{"compound": "Pd2Te2SeS", "space_group": "Pm", "method": "AM05", "atomic volume [A^3/atom]": 20.7}
{"compound": "orthorhombic Pd1 V5", "space_group": "Cmmm", "system": "-0.75% uniaxial strain along [001]", "method": "MEAM (force field)", "remark": "doubtful: it relaxed to a cell whose proportions differ from the given one's by over 8%", "atomic volume [A^3/atom]": 14.1}
{"compound": "stannite Cu2CdSnSe4", "space_group": "I-42m", "method": "LDA", "atomic volume [A^3/atom]": 23.2, "experimental value": "volume = 24.26 Å³/atom (diffraction)"}
{"compound": "rhombohedral Bi2 Na1 O6 Y1", "space_group": "R3", "method": "r²SCAN", "atomic volume [A^3/atom]": 14.9}
{"compound": "orthorhombic Br3 Cl1 K2 Pd1", "space_group": "Amm2", "method": "PBEsol", "atomic volume [A^3/atom]": 31.8}
{"compound": "tetragonal Ge1 Si1 Ta2 Ti2", "space_group": "P4mm", "method": "mBEEF", "atomic volume [A^3/atom]": 15.5}
{"compound": "Nb3As", "space_group": "Pm-3n", "method": "HSE06", "atomic volume [A^3/atom]": 16.6, "experimental value": "Nb3As (P42/n): volume = 17.22 Å³/atom (diffraction)"}
{"compound": "hexagonal B1 P1", "space_group": "P-6m2", "system": "-3% uniaxial strain along [1-100]", "method": "LDA", "atomic volume [A^3/atom]": 15.2, "experimental value": "unstrained B1 P1 (F-43m): volume = 11.68 Å³/atom (diffraction)"}
{"compound": "rhombohedral Ca1 Pb1 S1 Se1", "space_group": "R3m", "method": "PBEsol", "atomic volume [A^3/atom]": 25.7}
{"compound": "tetragonal Au2 La1 Y2 Zn1", "space_group": "I4mm", "method": "r2SCAN+SOC", "atomic volume [A^3/atom]": 24.1}
{"compound": "Zr2FeGe", "space_group": "P21/m", "method": "HSE06", "remark": "doubtful: it relaxed to a cell whose proportions differ from the given one's by over 8%", "atomic volume [A^3/atom]": 17.6}
{"compound": "BaN2", "space_group": "C2/c", "method": "AM05", "atomic volume [A^3/atom]": 18.0, "experimental value": "volume = 18.39 Å³/atom (295 K, diffraction)"}
{"compound": "orthorhombic Al2 As2 In1 N1", "space_group": "Immm", "method": "r²SCAN", "remark": "doubtful: it relaxed to a cell whose proportions differ from the given one's by over 8%", "atomic volume [A^3/atom]": 16.0}
{"compound": "SrMgTl2", "space_group": "Fm-3m", "method": "LDA", "atomic volume [A^3/atom]": 26.2}
{"compound": "tetragonal Cd1 P1 Rb1", "space_group": "P4/nmm", "method": "PBEsol", "atomic volume [A^3/atom]": 26.7}
{"compound": "Sc4Pd4Ag3Au", "space_group": "Imm2", "method": "r²SCAN", "atomic volume [A^3/atom]": 17.6}